Computed values

| formula | symmetry | experiment | method | remark | result |
|---|---|---|---|---|---|
| K2AuO | Pnnm | - | DFT-HSE06 | - | calculated bandgap energy 2.49 eV |
| ZnThSnBr₈ | I-4, #82 | - | optB86b-vdW | - | density 5.19 g/cc; formation energy with respect to competing phases 46 meV per atom |
| RbYbI₃ | Pnma, #62 | - | r2SCAN+rVV10 | - | enthalpy of formation -1.75 eV per atom |
| Cr₂BrCl₅ | Cm, #8 | - | r2SCAN+rVV10 | the magnetic order is undecided | net magnetization 0.75 μB/atom |
| FeCrO₄ | I-4, #82 | - | DFT-r2SCAN | - | max. atomic moment 3.51 μ_B; saturation magnetization 0.40 T; energy of the lowest non-ferromagnetic order relative to the ferromagnetic state 64 meV per magnetic atom |
| CaCu5-type YCo₅ | - | volume 13.88 Å³/atom (diffraction) | DFT-r2SCAN | - | mean atomic volume 13.7 Å3/atom |
| spinel MnO₂ | - | MnO2 (P42/mnm): ordered moment 2.34 μB (for Mn) | DFT-PBE | - | max. atomic moment 2.38 μ_B; saturation magnetization 0.00 T; energy of the lowest non-ferromagnetic order relative to the ferromagnetic state -28.6 meV per magnetic atom |
| Hf₁₄Sn | R-3, #148 | - | DFT-r2SCAN | - | bulk elastic modulus 109 GPa |